| Formula | Symmetry | Case | observed | Method | Computed band gap [eV] |
|---|---|---|---|---|---|
| CdZnO2 | P3m1 | - | - | HSE06 | 1.2 |
| GaAlN2 | R3m | - | - | PBE0@PBE | 4.7 |
| SnSi6Ge7 | C2 | biaxial ε_∥ = -0.5%, (100) plane | - | GFN1-xTB (tight binding) | 0.4 |
| Li2NiW2O8 | P-1 | biaxial ε_∥ = -1.5%, (010) plane | - | HSE06 | 4.0 |
| InGaSSe | P-6m2 | biaxial ε_∥ = +1%, (0001) plane | - | r²SCAN+rVV10 | 0.8 |
| Ti3Co3Si2Ge | P-6 | +2% biaxial strain in the (0001) plane, other dimensions held | - | PBE | 0.0 |
| NiNbO4 | P2/c | at the lattice parameters of FeNbO4 | - | r²SCAN | 0.0 |
| beta-SrSi2 | I41/amd | +3% biaxial strain in the (110) plane | unstrained SrSi2 (P4332): band gap = 0.04 eV (polycrystal, electrical transport) | WC | 0.0 |
| CuAu-ordered Ga2PAs | - | - | Ga2PAs (alloy, F-43m): band gap = 2.0 eV (300 K) | GW (G₀W₀@PBE) | 1.7 |
| Bi2Sb2STe5 | - | sheet | - | HSE06@PBE | 1.1 |
| Ag3PS4 | I-42m | - | Ag3PS4 (Pmn21): band gap = 2.43 eV (powder, diffuse reflectance) | HSE06 | 2.1 |
| RbMgLaMoO6 | F-43m | - | - | HSE06@PBE | 3.8 |
| Sn2S3Se | Imm2 | -1.2% uniaxial strain parallel to [100] | - | LDA | 0.5 |
| 4H-SiC | P63mc | +2% biaxial strain in the (11-20) plane, other dimensions held | unstrained SiC (4H, P63mc): band gap = 3.28 eV | r²SCAN | 2.4 |
| Pd2Ga | P-62m | at the lattice parameters of Ag2Ga | - | PBE | 0.0 |
| GaBP2 | P3m1 | - | - | PBE+D3 | 0.3 |
| TiIrSi2 | Pmc21 | - | - | LDA | 0.0 |
| Ga3AlAs4 | P3m1 | +1.2% uniaxial strain along [0001] | Ga0.75Al0.25As (alloy, F-43m): band gap = 1.81 eV (film, 300 K, direct, reflectivity) | PBE0 | 2.0 |
| BaSrO2 | P4/mmm | at 6 GPa | - | GW (G₀W₀@PBE) | 3.3 |
| RbSr3AsSe2 | P4/mmm | biaxial ε_∥ = -2%, (001) plane | - | r²SCAN+rVV10 | 0.0 |
| Sn5Ge3 | Cm | 75% unlike-species pairs, Cm ordering | - | PBEsol | 0.0 |
| half-Heusler TiPtGe | F-43m | biaxial ε_∥ = -0.5%, (111) plane | - | LDA | 0.8 |
| Au2CuInSn | P3m1 | - | - | revPBE | 0.0 |
| La2BiScO6 | P4/mmm | - | - | MS2 | 0.0 |
| orthorhombic FeSe2 | - | biaxial ε_∥ = -1%, (010) plane | unstrained FeSe2 (orthorhombic, Pnnm): band gap = 1.0 eV | B3LYP | 1.9 |
| In4AlPAs4 | Cm | biaxial ε_∥ = -2%, (010) plane | - | HSE06@PBE | 0.9 |
| LaYAl2S6 | R32 | biaxial ε_∥ = -1.2%, (0001) plane | - | PBEsol | 1.4 |
| Ti2Pt2GeSi | R3m | (11-20) plane strained biaxially by +2%, remaining dimensions unchanged | - | PBE0 | 2.2 |
| Sc2GeSiO7 | Cm | - | - | PBEsol | 4.3 |
| In2Ga3AsN4 | P1 | +1.6% uniaxial strain parallel to [001] | - | PBEsol | 0.2 |
| ZrPCl | P3m1 | (0001) plane strained biaxially by +1.6%, remaining dimensions unchanged | - | GLLB-SC | 3.1 |
| SrPbTi2O6 | Pmm2 | - | Pb0.5Sr0.5TiO3 (alloy): optical gap = 3.55 eV (film) | HSE06 | 3.3 |